germanium telluride in Pmma by r2SCAN+D3(BJ) → enthalpy of formation 0.02 eV/atom; vs observed: GeTe (R3m): formation enthalpy = -7.8 kcal/mol (298 K)
barium oxide in P6_3mc by rev-vdW-DF2 → calculated band gap Eg 2.15 eV; vs observed: BaO (rocksalt, Fm-3m): band gap = 4.0 eV
InGaSe2 in Imma by HISS → calculated band gap Eg 0.00 eV
Cr5Cu in P4/mmm by BEEF-vdW (remark: without LO-TO splitting) → maximum zone-center phonon frequency (no LO-TO splitting) 329 cm⁻¹
LiTiRhSn in F-43m, on the lattice of LiZrRhSn by MACE-MPA-0 (machine-learned potential) → polycrystalline P-wave velocity 4.373 km s⁻¹, speed of sound (shear waves, polycrystal) 2.252 km s⁻¹, θD^el 293.5 K
In4Sb3PS4 in Cm by PET-OMat-S (machine-learned potential) (remark: doubtful: it relaxed to a cell whose proportions differ from the given one's by over 8%) → volume per atom 28.2 Å³ per atom
Ca2ZnSO6 in R-3 by MACE-MPA-0 (machine-learned potential) → volume per atom 10.5 Å³ per atom
silver antimony telluride in Amm2 by DFT-PBEsol → volume per atom 26.6 Å³ per atom; vs observed: AgSbTe2 (P4/mmm): volume = 27.91 Å³/atom (293 K, diffraction)